Computed values

Within HSE, BeZnSeTe (R3m) (+4.5% uniaxial strain along [1-100]) is found to have a calculated energy band gap of 2.1 eV.
LaIrGe3 (I4mm) was studied in PET-OMAD-S (machine-learned potential), where its volume per atom equals 19 A^3/atom.
Within HSE, BN (F-43m) (-1% uniaxial deformation along [111]) is found to have a calculated energy band gap of 5.9 eV. Experimentally, unstrained BN (cubic, F-43m) has a band gap of 6.5 eV (300 K).
Si (Ia-3) (at 4.5 GPa) was studied in HSE, where its calculated energy band gap equals 0.0 eV. In the lab, Si (Ia-3) at ambient pressure shows a band gap of 0.03 eV (far-infrared transmission).